Calculated properties

Within r2SCAN+D3(BJ), W2MoReSe8 (space group Imm2) (+3% biaxial strain in the (010) plane) is found to have an electronic DOS in a window of about ±0.4 eV centered on the Fermi energy of 0.257 states/eV per atom, an E_strained − E_unstrained of 18.48 meV/atom and a half-trace of the in-plane stress tensor (compression negative) of 4.799 GPa.
Within PBEsol, ZrNbGaC (space group P3m1) is found to have an electronic DOS in a window of about ±0.4 eV centered on the Fermi energy of 0.349 states/eV per atom.
Fe2Co2Pt4Ni5 (space group Cm) was studied in PBEsol, where its electronic DOS in a window of about ±0.4 eV centered on the Fermi energy equals 1.095 states/eV per atom, its spin polarisation in the vicinity of the Fermi level equals -50.27 % and its largest on-site spin moment equals 2.889 μB.
Within r2SCAN, HfTaNbWSi2 (space group Amm2) is found to have an electronic DOS in a window of about ±0.4 eV centered on the Fermi energy of 0.587 states/eV per atom and an energy relative to the Cm ordering of 0.040 meV/atom.
Within LDA, PtTeO (space group P4/nmm) (on the lattice of NiTeO) is found to have an electronic DOS in a window of about ±0.4 eV centered on the Fermi energy of 0.524 states/eV per atom.
Experimentally, unstrained YCo3 (R-3m) has an ordered moment of 0.55 μB (single crystal, for Co, polarised neutron diffraction). Within PBEsol, YCo3 (space group R-3m) (+2.4% uniaxial strain along [0001]) is found to have an electronic DOS in a window of about ±0.4 eV centered on the Fermi energy of 1.322 states/eV per atom, a spin polarisation in the vicinity of the Fermi level of -55.68 %, a largest on-site spin moment of 1.424 μB, an E_strained − E_unstrained of 3.945 meV/atom and a uniaxial stress σ (positive in tension) of 3.963 GPa.
BaFePtO6 (space group P-31c) (no spin) was studied in WC, where its electronic DOS in a window of about ±0.4 eV centered on the Fermi energy equals 0.773 states/eV per atom.
Within r2SCAN, Pt7Ni2 (space group P-31m) (no spin) is found to have an electronic DOS in a window of about ±0.4 eV centered on the Fermi energy of 1.655 states/eV per atom.
PtNb2S6 (space group P-1) (C2/m order) was studied in optB88-vdW, where its electronic DOS in a window of about ±0.4 eV centered on the Fermi energy equals 0.452 states/eV per atom.
Within PBEsol, Hf3Ta2NbN6 (space group P3m1) is found to have an electronic DOS in a window of about ±0.4 eV centered on the Fermi energy of 0.286 states/eV per atom.
Within EV93, MoMnAs (space group P4/nmm) (+3% uniaxial strain along [100]) is found to have an electronic DOS in a window of about ±0.4 eV centered on the Fermi energy of 0.654 states/eV per atom and a largest on-site spin moment of 3.229 μB.
Within HSE06, Zn5CrNi2O8 (space group P4/mmm) is found to have an electronic DOS in a window of about ±0.4 eV centered on the Fermi energy of 0.068 states/eV per atom, a spin polarisation in the vicinity of the Fermi level of -34.92 % and a largest on-site spin moment of 3.199 μB.
GaBNSb (space group P3m1) (at 3 GPa) was studied in rev-vdW-DF2, where its electronic DOS in a window of about ±0.4 eV centered on the Fermi energy equals 0.150 states/eV per atom.
Within vdW-DF-cx, Mo2CoPtAl8 (space group R3) is found to have an electronic DOS in a window of about ±0.4 eV centered on the Fermi energy of 0.402 states/eV per atom.
Within LDA, Nb3AlN2 (space group P63/mmc) (-2% biaxial strain in the (0001) plane) is found to have an electronic DOS in a window of about ±0.4 eV centered on the Fermi energy of 0.636 states/eV per atom.
Experiment gives MnPd2 (orthorhombic, Pnma) an ordered moment of 4 μB (powder, for Mn, sample with 32 at% Mn, neutron diffraction). MnPd2 (space group Fmmm) was studied in r2SCAN, where its electronic DOS in a window of about ±0.4 eV centered on the Fermi energy equals 0.388 states/eV per atom and its largest on-site spin moment equals 4.078 μB.
Within r2SCAN, C6H14AgN4O12 (space group P-1) is found to have an electronic DOS in a window of about ±0.4 eV centered on the Fermi energy of 0.084 states/eV per atom.
Mn3Co2PtNi2 (space group Fmm2) (+2.4% biaxial strain in the (001) plane) was studied in HSEsol (remark: doubtful: the run may have ended in a false, metastable or unconverged electronic or spin state), where its electronic DOS in a window of about ±0.4 eV centered on the Fermi energy equals 0.347 states/eV per atom and its largest on-site spin moment equals 3.983 μB.
Within TM, Zr2Pt3S3Se7 (space group P3m1) is found to have an electronic DOS in a window of about ±0.4 eV centered on the Fermi energy of 0.145 states/eV per atom.
Within r2SCAN, Hg5Be2Te7 (space group R-3m) (remark: doubtful) is found to have an electronic DOS in a window of about ±0.4 eV centered on the Fermi energy of 0.461 states/eV per atom.
Within HSE06, Si6C5Sn (space group P3m1) is found to have an electronic DOS in a window of about ±0.4 eV centered on the Fermi energy of 0.174 states/eV per atom.
Within PBEsol, Mg4Hg2STe5 (space group P3m1) is found to have an electronic DOS in a window of about ±0.4 eV centered on the Fermi energy of 0.311 states/eV per atom.
Within HSE06+D3(BJ), TaSe2 (space group P-6m2) is found to have an electronic DOS in a window of about ±0.4 eV centered on the Fermi energy of 0.509 states/eV per atom.
Within PBEsol, Mg2ZnBN3 (space group I4/mmm) is found to have an electronic DOS in a window of about ±0.4 eV centered on the Fermi energy of 0.121 states/eV per atom, a G_VRH of 47.94 GPa, a Young's modulus E in the Hill approximation of 128.0 GPa, an elastic stiffness constant C11 of 195.7 GPa, an elastic stiffness constant C12 of 117.2 GPa and an elastic stiffness constant C13 of 67.42 GPa.
Within PBEsol+D3(BJ), Ag2CdSnSSe3 (space group Amm2) is found to have an electronic DOS in a window of about ±0.4 eV centered on the Fermi energy of 0.326 states/eV per atom.
Within OFR2, ReSnTeS2Se (space group Cm) is found to have an electronic DOS in a window of about ±0.4 eV centered on the Fermi energy of 0.403 states/eV per atom.
Within AM05, Ti4InAs3 (space group P63/mmc) is found to have an electronic DOS in a window of about ±0.4 eV centered on the Fermi energy of 0.657 states/eV per atom.
CrRh2Pb (space group I4/mmm) was studied in LDA (VWN), where its electronic DOS in a window of about ±0.4 eV centered on the Fermi energy equals 0.702 states/eV per atom and its largest on-site spin moment equals 2.839 μB.
Within r2SCAN, Fe5Pb (space group P4/mmm) (no spin) is found to have an electronic DOS in a window of about ±0.4 eV centered on the Fermi energy of 2.194 states/eV per atom and a ΔE relative to the FM-initialized calculation of 1094 meV per Fe atom.
Fe2Pt5Zn (space group I4/mmm) (spins alternating (001) planes) was studied in HSE12, where its electronic DOS in a window of about ±0.4 eV centered on the Fermi energy equals 0.276 states/eV per atom and its largest on-site spin moment equals 3.738 μB.
Pt3ZnPbSb (space group Cm) was studied in HSE06, where its electronic DOS in a window of about ±0.4 eV centered on the Fermi energy equals 0.298 states/eV per atom.
TiMo2 (space group P63/mmc) was studied in LDA, where its electronic DOS in a window of about ±0.4 eV centered on the Fermi energy equals 0.779 states/eV per atom.